Computed values

Calculations on a (001) slab of hafnium diselenide (P21/c) (slab thickness = 6.6 Å) with DFT-PBE yield an ionization potential (IP) of 6.08 eV.

When SnO2 (rutile, P42/mnm) is measured, the ionisation energy is 8.5 eV. With DFT-PBE, we obtain for a (001) slab of α-PbO2-type tin dioxide (slab thickness = 10.5 Å) an ionization potential (IP) of 7.27 eV.

With PBEsol+D3, we obtain for the (010) surface of Cd2SiO4 (Pbam) (9.7 Å film) an ionization potential (IP) of 5.23 eV.

With DFT-r2SCAN, we obtain for a (110) slab of SnHfO4 (I41md) (slab thickness = 4.8 Å) an ionization potential (IP) of 8.09 eV.

Calculations on a two-dimensional structure of ordered In0.5Ga0.5Se (P63mc) (thickness of 4 layers) with HSE06@PBE (remark: doubtful) yield an ionization potential (IP) of 5.41 eV.

Calculations on the (100) surface of LiTaO3 (Cmcm) (13.2 Å film) with DFT-PBEsol yield an ionization potential (IP) of 7.77 eV.

With HSE06@PBE, we obtain for a (001) slab of γ-lithium aluminate (slab thickness = 6.3 Å) an ionization potential (IP) of 7.67 eV.

Measurements on PbS (Fm-3m) find an ionisation energy of 5 eV (photoemission threshold). With DFT-HSE06, we obtain for a (110) slab of galena (lead sulfide) (slab thickness = 8.3 Å) an ionization potential (IP) of 5.03 eV.

Calculations on a two-dimensional structure of WSeTe (P63mc) (1-layer) with HSE06@PBE (remark: doubtful) yield an ionization potential (IP) of 5.45 eV.

Measurements on the (110) surface of ZnS (F-43m) find an ionisation energy of 7.5 eV ((110) face, photoemission). Calculations on a (110) slab of zinc-blende ZnS (slab thickness = 5.7 Å) with HSE06+D3(BJ) yield an ionization potential (IP) of 6.68 eV.

When BaO (Fm-3m) is measured, the ionisation energy is 5 eV (photoemission threshold). Calculations on a (110) slab of rock-salt barium oxide (Fm-3m) (slab thickness = 9.8 Å) with DFT-PBEsol yield an ionization potential (IP) of 2.66 eV.

With AM05, we obtain for a (100) slab of ordered Sn0.25Si0.75 (C2/m) (9.9 Å slab, dangling bonds saturated with H) an ionization potential (IP) of 4.56 eV.

With HSEsol, we obtain for a (001) slab of ordered Si0.5Ge0.5 (Pnma) (10.3 Å slab, dangling bonds saturated with H) an ionization potential (IP) of 4.83 eV.

Calculations on a (100) slab of Cu3In2AlO6 (C2/m) (slab thickness = 14.1 Å) with PBE+U+D3(BJ) yield an ionization potential (IP) of 5.71 eV.

With rev-vdW-DF2, we obtain for a two-dimensional structure of GST124 (R3m) (1-layer) (remark: doubtful) an ionization potential (IP) of 5.29 eV.

With DFT-HSE06, we obtain for a (10-10) slab of hexagonal-diamond germanium (3.5 Å slab, dangling bonds saturated with H) an ionization potential (IP) of 5.25 eV.